First-principles data

HSE06, with r2SCAN's spin-orbit correction run on Bi6TiO8(PO4)2 [C2] finished: calculated absorber band gap in the cell = 4.15 eV
DFT (LDA) run on AuGa [Pnma], (011) surface finished: E_surf = 1.0 J/m^2
HSEsol run on Ga2SiTe [I-42d] finished: cell volume per atom = 25 Å³ per atom
diffusion Monte Carlo on cohesion (with LDA's fixed nodes, against r2SCAN) run on ScB3O6 [Ibam] finished: diffusion Monte Carlo correction to the cohesive energy = -0.07 eV per atom
r2SCAN+DMFT at 600 K with a fixed double counting run on MnCoB3 (manganese cobalt boride) [Cmcm] finished: DMFT magnetic-ion character of the band-edge states (lesser of the two edge values, 0 if there is no gap or a broad band defines it) = 0.00 %, mean long-time local moment on manganese in dynamical mean-field theory = 1.41 μ_B
r2SCAN+U+rVV10 run on CaCuF4 [I4/mcm] finished: shear modulus = 39 GPa, E-modulus = 102 GPa
DFT-r2SCAN run on B2 MnZn [Pm-3m] finished: density ρ = 7.09 g/cm^3, energy above the convex hull of competing phases = -11 meV per atom, cohesive energy (E_coh) = 2.46 eV per atom, D(EF) = 0.38 per eV per atom
DFT-HSE06 run on Be2PN3 [Cmc21] finished: calculated Eg = 6.3 eV
DFT-r2SCAN run on Tm-In compound Tm2In3 [Fdd2] (remark: 4f moments left out) finished: net magnetization = 0.0 μB per atom
DFT-HSE06 run on YSb3Te6 [P21/m] finished: calculated minimum direct band gap = 0.80 eV
DFT-r2SCAN run on andalusite (Al2SiO5) finished: density ρ = 3.15 g/cm^3, energy above the convex hull of competing phases = -4 meV per atom, cohesive energy (E_coh) = 6.46 eV per atom; vs observed: density = 3.16 g/cm³ (andalusite, single crystal)
r2SCANh run on CsLiCd3S4 (cesium lithium cadmium sulfide) [Cm], NSP calculation finished: ΔEf = -1.1 eV per atom
the RPA on the volume (on r2SCAN's orbitals) run on primitive tetragonal YRh4B4 finished: RPA atomic volume = 11.59 Å³ per atom; vs observed: volume = 11.59 Å³/atom (diffraction)
DFT-r2SCAN run on Fe-Ni-Rh compound Fe4Ni15Rh [P4/mmm] (remark: the crystal is unstable) finished: exothermicity of reaction with solid S = 1.355 eV per S atom
optB86b-vdW run on AlGeTe [R-3m] finished: calculated Eg = 0.4 eV
r2SCAN+rVV10 run on Ca5Ga2Sb6 (calcium gallium antimonide) [Pbam], (110) surface plane finished: E_surf = 0.7 J/m^2
DFT-r2SCAN run on Sr5Ti5O13 (strontium titanium oxide) [P4/m] finished: density ρ = 4.94 g/cm^3, energy above the convex hull of competing phases = 48 meV per atom, cohesive energy (E_coh) = 6.25 eV per atom, D(EF) = 0.16 per eV per atom
r2SCAN+U run on CaLaCrTiO6 [Pc] finished: incompressibility = 191 GPa
DFT-r2SCAN run on LiYS2 (lithium yttrium sulfide) [R-3m] finished: density ρ = 3.25 g/cm^3, energy above the convex hull of competing phases = -46 meV per atom, cohesive energy (E_coh) = 5.02 eV per atom
G0W0 with spin-orbit coupling run on Ga2SnSiS6 [Fdd2] finished: calculated Eg = 2.9 eV
optB86b-vdW run on HfSe2S [P21/m] finished: layer exfoliation energy = 24.4 meV/Å^2, ionisation energy of a free-standing layer = 5.62 eV, total magnetic moment per area of an isolated single layer = 0 μB per nm², calculated difference between the minimum direct gap and the fundamental band gap of the freestanding monolayer = 0.24 eV, calculated band gap shift of the free-standing single layer relative to the bulk = 0.109 eV
DFT-r2SCAN run on pyrochlore scandium digermanate(100) surface finished: E_surf = 2.2 J/m^2
DFT-r2SCAN run on La4Ag2O [I4/mmm] finished: incompressibility = 62 GPa
r2SCAN+rVV10 run on ordered Mg0.5Hg0.5Te [I-42d] finished: density ρ = 5.86 g/cm^3, energy above the convex hull of competing phases = 15 meV per atom, cohesive energy (E_coh) = 2.47 eV per atom
DFT-r2SCAN run on Li5TiAs3 (lithium titanium arsenide) [P21/c], (011) surface plane finished: E_surf = 0.6 J/m^2
r2SCAN+DMFT at 600 K with a fixed double counting run on YCo4B (yttrium cobalt boride) [P6/mmm] finished: DMFT magnetic-ion character of the band-edge states (lesser of the two edge values, 0 if there is no gap or a broad band defines it) = 0.00 %, mean long-time local moment on cobalt in dynamical mean-field theory = 0.38 μ_B
DD-r2SCANH with spin-orbit coupling run on Cu2B2Se3S [C2] finished: offset of the lowest direct gap above the band gap computed with DD-r²SCANH = 0.00 eV
anisotropic Eliashberg theory in r2SCAN run on SrIr4B4 [P42/n] finished: superconducting transition temperature from anisotropic Eliashberg theory with the r2SCAN functional = 3.7 K
r2SCAN+rVV10 run on TaNi2Te2 (tantalum nickel telluride) [Pnma] finished: ΔEf = -0.4 eV per atom
DFT-r2SCAN run on ScAu2In [Fm-3m], (211) surface finished: E_surf = 1.1 J/m^2
DFT-r2SCAN run on diarsenic pentaselenide (As2Se5) [P21/c] finished: density ρ = 4.15 g/cm^3, energy above the convex hull of competing phases = 41 meV per atom, cohesive energy (E_coh) = 2.69 eV per atom; vs observed: As2Se5 (amorphous, glass): density = 4.53 g/cm³
DFT-HSE06 run on orthorhombic CaHfO3 [Pnma] finished: E (HSE06) = 254 GPa, HSE06 shear modulus G = 102 GPa, bulk modulus K at the HSE06 level = 168 GPa, specific acoustic impedance = 45.96 MRayl